First-principles data

crystal & space group & case & experiment & method & remark & EA [eV] \\
\hline
niobium iron antimonide NbFeSb & F$\bar{4}$3m & (110) surface, outermost layer NbFeSb, subsurface NbFeSb, from the bulk band edges & - & r2SCAN & - & 3.53 \\
magnesium zinc selenide MgZnSe$_{2}$ & Pmn2$_{1}$ & (100) surface, outermost layer MgZnSe$_{2}$, subsurface MgZnSe$_{2}$, from the bulk band edges & - & r2SCAN+rVV10 & - & 3.72 \\
silver indium sulfide AgInS$_{2}$ & R$\bar{3}$m & (11$\bar{2}$0) surface, outermost layer AgInS$_{2}$, subsurface AgInS$_{2}$, from the bulk band edges & - & HSE06 & - & 5.12 \\
Cu$_{2}$SO$_{4}$(011) & Fddd & outermost layer Cu, subsurface O, from the bulk band edges & - & HSE06 & - & 3.04 \\
yttrium sulfide Y$_{2}$S$_{3}$ & Pnma & (101) surface, outermost layer S, subsurface S and YS, from the bulk band edges & - & r2SCAN & - & 5.19 \\
2H-YCuO$_{2}$(10$\bar{1}$1) & P6$_{3}$/mmc & outermost layer half a plane of Y, subsurface O, from the bulk band edges & - & r2SCAN & - & 0.38 \\
cubic Cs$_{3}$Sb(100) & - & outermost layer half a plane of Cs, subsurface CsSb, from the bulk band edges & Cs3Sb (Fm-3m): electron affinity 0.45 eV (film, model fit to photoemission yield) & HSE06 & The ionisation energy lies outside the usual range, so it may be wrong & 0.02 \\
Ba$_{3}$P$_{4}$O$_{13}$(10$\bar{1}$) & P$\bar{1}$ & outermost layer Ba, subsurface Ba and O, from the bulk band edges & - & r2SCAN & - & -0.41 \\